Calculated properties

monoclinic barium tantalum oxide (Ba2Ta2O7) (C2/m, #12) by HSE -> calculated min. direct gap 6.057 eV
orthorhombic carbon diselenide (Cmce, #64) by HSE06+D3 -> calculated min. direct gap 3.283 eV
trigonal zinc silicon nitride (P3m1, #156) by HSE -> calculated min. direct gap 2.076 eV
cubic Ba-Au-Bi compound Ba2AuBi (Fm-3m, #225), with the lattice vectors of Ba2AuSb by evGW0@r2SCAN -> calculated min. direct gap 1.282 eV
alpha-quartz silicon(IV) oxide (P3_221, #154), (0001)-plane biaxial strain: -2% by SCAN+rVV10 -> calculated min. direct gap 6.921 eV [experiment: unstrained SiO2 (P42/mnm): optical gap = 8.75 eV (single crystal, 290 K, optical absorption threshold)]
β-cristobalite-type germanium oxide (I-42d, #122) by r2SCAN-L -> calculated min. direct gap 4.214 eV [experiment: GeO2 (rutile, P42/mnm): band gap = 4.68 eV]
orthorhombic ordered CdS0.8Se0.2 (Imm2, #44) by GGA-PBEsol -> calculated min. direct gap 0.811 eV
trigonal indium aluminum tungsten oxide (InAlWO6) (P-31c, #163), (0001)-plane biaxial strain: +3%, cell clamped out of plane by HSE -> calculated min. direct gap 3.987 eV
3R-molybdenum(IV) selenide, (0001)-plane biaxial strain: +1.2% by r2SCAN+rVV10 -> calculated min. direct gap 1.429 eV [experiment: unstrained MoSe2 (2H, P63/mmc): smallest direct gap = 1.6 eV]
triclinic AgAuBr2Cl2 (P-1, #2) by HSE06+D3(BJ) -> calculated min. direct gap 1.445 eV
BeZnSe2 (Pmn21) by HSE -> calculated min. direct gap 3.405 eV
2H-tungsten(IV) selenide, +4.5% [11-20]/[0001] shear strain by HSE06+D3(BJ) -> calculated min. direct gap 1.943 eV [experiment: unstrained WSe2 (P63/mmc): smallest direct gap = 1.69 eV (0 K, reflectance of the A exciton)]
LuAgO2 (P63/mmc) by DD-r2SCANH+SOC -> calculated min. direct gap 4.562 eV
trigonal ordered Ga0.25Al0.75P0.75Sb0.25 (P3m1, #156) by PBE0 -> calculated min. direct gap 1.230 eV
In4AlP5 (I-4m2) by HSE -> calculated min. direct gap 1.830 eV [experiment: Al0.2In0.8P (P63mc): band gap = 1.8 eV (nanostructure, 300 K, broad cathodoluminescence peak assigned to the shell)]
Sr6SnO8 (Fm-3m) by r2SCANh -> calculated min. direct gap 3.785 eV
tetragonal Ga3PAs2 (I-4m2, #119), (001)-plane biaxial strain: +2.4% by HSE -> calculated min. direct gap 1.407 eV
LiZrPtGa (F-43m) by SCAN+rVV10 -> calculated min. direct gap 2.063 eV
Ga2CO (P-4m2) by HSE -> calculated min. direct gap 1.957 eV
orthorhombic ordered GaP0.25As0.25Sb0.5 (Pmm2, #25) by GGA-PBEsol -> calculated min. direct gap 0.145 eV
orthorhombic Li2GeSe2Te (Imm2, #44) by DFT-LDA -> calculated min. direct gap 1.088 eV
rhombohedral ordered Cd0.6Zn0.4S0.8Se0.2 (R3m, #160), under uniaxial strain of -1% in the [11-20] direction by r²SCAN -> calculated min. direct gap 1.186 eV
CdGa4P4Se (R3m), +0.5% uniaxial strain along [0001] by GW (G0W0@PBE) -> calculated min. direct gap 2.045 eV
rhombohedral Li3TaSSe3 (R3m, #160) by DD-r2SCANH -> calculated min. direct gap 5.290 eV